First-principles data

crystal; space group; case; method; result; experimental value
TaPtSi; F-43m; -; MACE-MPA-0 (machine-learned potential); "longitudinal speed of sound in a polycrystal 4.640 km/s; transverse speed of sound in a polycrystal 1.200 km/s; elastic Debye temperature 156.7 K"; TaPtSi (Pnma): Debye temperature = 318 K (polycrystal, calorimetric, low-temperature specific heat)
Ba2ZrTaO6; P4/mmm; +2% uniaxial strain along [100]; MACE-MPA-0 (machine-learned potential); volume 14.9 Å³/atom; -
Ti₃C₂Ge; P6₃/mmc, hexagonal; at 3 GPa; PBEsol; density of states within about 0.4 eV of the Fermi level 0.300 states/eV per atom; -
Cu₂InAlO₄ (copper indium aluminum oxide); C2/m, monoclinic; +0.5% uniaxial strain along [100]; PBE; "energy relative to the unstrained cell 0.260 meV/atom; uniaxial stress, positive in tension 1.355 GPa"; -
PbSiCSn; P3m1, trigonal; -; r2SCAN; energy of formation 0.76 eV/atom; -
Cd₂HgZn₃Te₆ (cadmium mercury zinc telluride); P3m1, trigonal; P3m1 order with 40% unlike pairs; PBEsol; "lattice constant a 4.432 Å; lattice constant c 21.97 Å; density 6.164 g/cm³; mean distance to the nearest neighbour 2.700 Å"; -
MnFe3Ni4; P2/m; +0.75% biaxial strain in the (001) plane; PBEsol; volume 10.9 Å³/atom; -
orthorhombic BaPbO₃; -; +0.5% uniaxial strain along [100]; r2SCAN; "energy relative to the unstrained cell 0.137 meV/atom; uniaxial stress, positive in tension 0.807 GPa"; -